At the PBEsol level, ThCN [C2/m] (-1% biaxial strain in the (100) plane) shows a static εr of 20.
At the PW91 level, Hf3Ti2N5 [Immm] (remark: doubtful: it includes the strain energy of another functional's geometry) shows an E_form of -1.8 eV atom⁻¹.
According to revTPSS, tetragonal molybdenum monoboride has an E_form of -0.6 eV atom⁻¹. Measurements on it find a formation enthalpy of -103.9 kJ/mol (powder, 298 K).
At the PBE level, NiMnCoFe3 [P4mm] (remark: doubtful) shows a net magnetization of 0.9 μB/atom.
According to PBE, ordered Ge0.75Sn0.25 [R3m] has a mean atomic volume of 27 Å³/atom.
At the PBEsol0 level, ordered Hf0.5Zr0.5O2 [P21/m] (+2.4% biaxial strain in the (010) plane) shows a calculated energy gap of 6.6 eV.
At the PET-OMAD-S+D3(BJ) (machine-learned potential) level, InB7N8 [Cm] shows an E_form of -0.9 eV atom⁻¹.
According to r2SCAN+rVV10, KAuRe2O8 [I-4] has a calculated energy gap of 1.6 eV.
According to PET-OMAD-S (machine-learned potential), Hg3BeS3Se [R3m] has an E_form of -0.3 eV atom⁻¹.
According to PBE, Fe2BiLaO6 [R3] (-2% biaxial strain in the (0001) plane) has a mean atomic volume of 12 Å³/atom.
According to PBE, alpha-aluminum oxide (-3.6% biaxial strain in the (0001) plane) (remark: without LO-TO splitting) has a highest Γ-point phonon frequency of 775 cm⁻¹. When unstrained Al2O3 (corundum, R-3c) is measured, the highest zone-centre phonon is 751 cm⁻¹ (ceramic, Raman backscattering).
At the MACE-MPA-0 (machine-learned potential) level, SiWO5 [Pm] shows a mean atomic volume of 14 Å³/atom.
At the vdW-DF2 level, Bi2NiRu [P-3m1] (+1.6% biaxial strain in the (0001) plane) shows a calculated energy gap of 0.0 eV.
According to PET-OMAD-S (machine-learned potential), Pb2SnS3 [I4/mmm] (+0.75% uniaxial strain along [001]) has an elastic strain energy of 0.565 meV/atom and a uniaxial stress σ (positive in tension) of 0.960 GPa.
At the SevenNet-0 (machine-learned potential) level, Cu2InAlO4 [C2/m] (+0.5% biaxial strain in the (001) plane) shows an elastic strain energy of 0.491 meV/atom and an average in-plane stress (σxx + σyy)/2 (tensile > 0) of 1.283 GPa.
At the PBEsol level, Al4PAs3 [Pmm2] (+1% biaxial strain in the (001) plane) (remark: doubtful) shows a ⟨ε∞⟩ of 9.282 and a static refractive index n(0) averaged over directions of 3.047.
At the LAK level, CuAl2-type In2Ag (+1.6% biaxial strain in the (001) plane, other dimensions held) (remark: doubtful: the k-mesh, or the interpolation on it, may be too coarse) shows a density of states N(E) averaged over approximately EF ± 0.2 eV of 0.392 states/eV per atom.
According to LDA, NiRu [R-3m] (+1.6% biaxial strain in the (0001) plane) has a density of states N(E) averaged over approximately EF ± 0.2 eV of 1.289 states/eV per atom, a mean Fermi velocity ⟨vF⟩ of 3.870 10⁵ m/s and an elastic strain energy of 11.19 meV/atom.
According to CHGNet 0.3.0+D3(BJ) (machine-learned potential), InSe (indium monoselenide) [R3m] (remark: without LO-TO splitting) has a highest Γ-point phonon frequency of 166 cm⁻¹. Experimentally, it has a highest zone-centre phonon of 227 cm⁻¹ (gamma (layered), Raman).
At the r2SCAN+D3(BJ) level, BiNaLi2 [Fm-3m] shows a calculated direct gap Eg,dir of 1.498 eV.
At the PBE level, a freestanding sheet of WTe2 (tungsten telluride) (+1% biaxial strain in its plane) shows an EA of 3.8 eV.
According to PBEsol, ordered In0.5Ga0.5As0.5Sb0.5 [Pmm2] (+1.5% biaxial strain in the (001) plane, other dimensions held) (remark: without LO-TO splitting) has a highest Γ-point phonon frequency of 218 cm⁻¹.
At the EAM (force field) level, Ni2Pd3Co [Amm2] shows a frequency of the lowest Γ-point optical mode (negative values denote imaginary frequencies) of 73.46 cm⁻¹.
At the r2SCAN level, zincblende gallium bismuthide [F-43m] shows a mean atomic volume of 32 Å³/atom.